DFT results

With DFT (LDA), we obtain for a two-dimensional (2D) nanosheet of VSe2 (vanadium selenide) (remark: doubtful) a net magnetization of 0.00 Bohr magnetons per atom.
Experiment gives Sn (Fd-3m) a volume of 34.19 Å³/atom (diffraction). Calculations on gray tin (Sn) with LAK yield an average volume per atom of 38.1 Å³/atom.
Measurements on NbN (P-6m2) find a volume of 10.44 Å³/atom (diffraction). Calculations on WC-type NbN [P-6m2] with optB88-vdW yield an average volume per atom of 11.1 Å³/atom.
Calculations on Ge2 Sc2 Te5 [P-3m1] with PET-OMat-S (machine-learned potential) (remark: doubtful: it includes the strain energy of another functional's geometry) yield a ΔH_f of -0.66 eV atom⁻¹.
With PET-OMAD-S+D3(BJ) (machine-learned potential), we obtain for In3GaSe4 (indium gallium selenide) [P3m1] an elastic constant C44 of 9.65 GPa and a Poisson's ratio (Hill) of 0.304.
Calculations on ZrSi3C2Ge2 [P3m1] with PET-OMat-S (machine-learned potential) yield a ΔH_f of 0.17 eV atom⁻¹.
In experiments on SiO2 (P42/mnm), the shear modulus is 220 GPa (stishovite, 298 K, Voigt-Reuss-Hill average), the Young's modulus is 536.2 GPa (single crystal, Hill average of measured single-crystal constants), the C11 is 455 GPa (single crystal, Brillouin scattering), the C12 is 211 GPa (stishovite (rutile structure), 298 K) and the C13 is 192 GPa (single crystal, Brillouin scattering). With DFT (PBEsol), we obtain for stishovite (SiO2) a Voigt–Reuss–Hill shear modulus of 211.5 GPa, a Young's modulus E in the Hill approximation of 511.9 GPa, an elastic constant C11 of 424.6 GPa, an elastic constant C12 of 200.5 GPa and an elastic constant C13 of 184.8 GPa.
Calculations on TaVC2 (tantalum vanadium carbide) [P3m1] with revPBE (remark: doubtful: it includes the strain energy of another functional's geometry) yield a ΔH_f of -0.07 eV atom⁻¹.
With DFT (PBE), we obtain for W7Mo [P-4m2] an average volume per atom of 16.4 Å³/atom.
Calculations on Br1 Nb1 P1 [P-6m2] with PBE+D3(BJ) yield an average volume per atom of 19.4 Å³/atom.
Calculations on Mo1 Se2 Te2 W1 [P3m1] with GLLB-SC yield a calculated energy band gap of 0.99 eV.
In experiments on Mn2V2O7 (C2/m), a = 6.71, b = 8.726, c = 4.97 Å (on the paper's own axes). In experiments on unstrained Mn2V2O7 (thortveitite type, C2/m), the density is 3.8 g/cm³ (X-ray). Calculations on thortveitite-type Mn2V2O7 (under uniaxial strain of -1.5% in the [100] direction) with DFT (r2SCAN) yield a lattice parameter along the a axis of 6.294 Å, a b lattice parameter of 8.763 Å, a lattice constant c of 5.031 Å, a volumetric mass density of 3.957 g/cm^3, an avg. NN distance r_NN of 1.797 Å and a minimum first-shell distance around Mn of 2.050 Å.
Calculations on a two-dimensional (2D) nanosheet of Hf1 S4 Se2 Sn2 (biaxial strain ε_∥ = +2.4%) with PET-MAD-S 1.6 (machine-learned potential) yield a strain energy of 12.16 meV/atom and an avg. in-plane σ_2D (tension > 0) of 1.946 N/m.
Experimentally, Rh (Fm-3m) has a plasma energy of 4.16 eV (from infrared Drude fit, optical). Experimentally, Rh (Fm-3m) has a product of resistivity and mean free path of 4.5 10⁻¹⁶ Ω m² (film, by Fuchs' model, Fuchs-Sondheimer fit of resistivity against thickness). With WC, we obtain for face-centered cubic Rh a N(E) within ~0.2 eV of E_F of 1.398 states/eV per atom, an average electron speed at the Fermi level of 5.795 10⁵ m/s, an unscreened plasma energy averaged over polarisation directions of 9.838 eV and a mean ρ_0 × λ over crystal directions of 3.301 10⁻¹⁶ Ω m².
With SevenNet-l3i5 (machine-learned potential), we obtain for F3 Mg2 P1 Sn1 [P4/mmm] (remark: without LO-TO splitting) a highest-frequency Γ mode without LO–TO splitting of 493 cm^-1.
Calculations on B2 CoAl [Pm-3m] (-2% (001) biaxial strain) with PET-OMat-S (machine-learned potential) yield a strain energy of 7.091 meV/atom and a direction-averaged in-plane stress σ_ip (positive for tension) of -4.868 GPa.
With DFT (PBEsol), we obtain for Ge1 O4 Si1 [Cmmm] (lattice fixed to that of SnSiO4) (remark: doubtful) a static dielectric constant of 25.1.
Calculations on NbZrMo2Si8 (niobium zirconium molybdenum silicide) [Amm2] with MACE-MPA-0 (machine-learned potential) (remark: doubtful: it relaxed to a cell whose proportions differ from the given one's by over 8%) yield an average volume per atom of 15.0 Å³/atom.
With PET-OMAD-S (machine-learned potential), we obtain for a sheet of InS (+3% uniaxial strain along a shortest lattice vector) (remark: without LO-TO splitting) a highest-frequency Γ mode without LO–TO splitting of 283 cm^-1.
Calculations on Co3Sn2Se2 (cobalt tin selenide) [R-3m] with DFT (PBEsol) yield a ΔH_f of -0.28 eV atom⁻¹.
Calculations on HgIn2S4 (mercury indium sulfide) [P-42m] with DFT (LDA) yield a reciprocal of the direction-averaged inverse hole effective mass of 0.826 m0.
With PET-OMat-S (machine-learned potential), we obtain for MnMoP2 (manganese molybdenum phosphide) [P-3m1] a Voigt–Reuss–Hill shear modulus of 105.5 GPa, a Young's modulus E in the Hill approximation of 260.7 GPa, an elastic constant C11 of 218.7 GPa, an elastic constant C12 of 83.47 GPa, an elastic constant C13 of 157.5 GPa and an elastic constant C33 of 370.8 GPa.
Calculations on HfO2 [C2/m] (+1.6% biaxial strain in the (100) plane, other dimensions held) with DFT (r2SCAN) yield an electron effective mass m* of 2.45 m0.
With DFT (LDA), we obtain for Sr2HfRuO6 (strontium hafnium ruthenium oxide) [P4/mbm] (biaxially strained by +2% in the (001) plane, cell otherwise fixed) a N(E) within ~0.4 eV of E_F of 0.406 states/eV per atom, a strain energy of 12.20 meV/atom and a direction-averaged in-plane stress σ_ip (positive for tension) of 7.920 GPa.
With revPBE, we obtain for BaI2 [P-3m1] (remark: doubtful: it includes the strain energy of another functional's geometry) an energy per atom referenced to the P-62m structure of -28.19 meV/atom.
Calculations on YIn3N4 (yttrium indium nitride) [Pmmm] with MS2 (remark: doubtful) yield a N(E) within ~0.2 eV of E_F of 0.008 states/eV per atom.
As measured, unstrained Nb3Sb (β-W, Pm-3n) has a = 5.263 Å and a density of 8.83 g/cm³. With DFT (r2SCAN), we obtain for Nb3Sb [Pm-3n] (-1% biaxial strain in the (111) plane) a lattice parameter along the a axis of 5.263 Å, a volumetric mass density of 9.127 g/cm^3, an avg. NN distance r_NN of 2.707 Å, a minimum first-shell distance around Nb of 2.631 Å, a longest Nb bond length in the first coordination shell of 3.264 Å and an out-of-plane strain ε_⊥ for the (111) orientation of 0.966 %.
Experiment gives H1 In1 O2 (Pa-3) a = 5.315 Å (powder, X-ray diffraction). Experiment gives H1 In1 O2 (Pmn21) a density of 6.25 g/cm³ (X-ray density). Calculations on H1 In1 O2 [Pa-3] (starting from the Pa-3 structure) with DFT (LDA) yield a volumetric mass density of 6.679 g/cm^3, an avg. NN distance r_NN of 1.450 Å, a lattice parameter along the a axis of 5.278 Å and a minimum In–neighbor distance d_min of 2.178 Å.
With DFT (r2SCAN), we obtain for a sheet of ScTeCl an electron effective mass m* of 0.88 m0.
Calculations on wurtzite GaAs (+1.2% (0001) biaxial strain) with PBE+D3(BJ) yield a lowest zone-center optical phonon frequency (negative if imaginary) of 52.26 cm^-1.
Calculations on S3 Se5 Sn1 W3 [P3m1] with PBE+D3(BJ) yield a volumetric mass density of 8.019 g/cm^3, an avg. NN distance r_NN of 2.522 Å, a lattice parameter along the a axis of 3.316 Å, a lattice constant c of 25.26 Å and a mean distance d_avg of the 6 nearest atoms from the Sn site of 2.636 Å.
As measured, HfN (Fm-3m) at ambient pressure has a volume of 11.53 Å³/atom (diffraction). Calculations on rock-salt HfN [Fm-3m] (at 2 GPa) with DFT (PBEsol) yield an average volume per atom of 11.3 Å³/atom.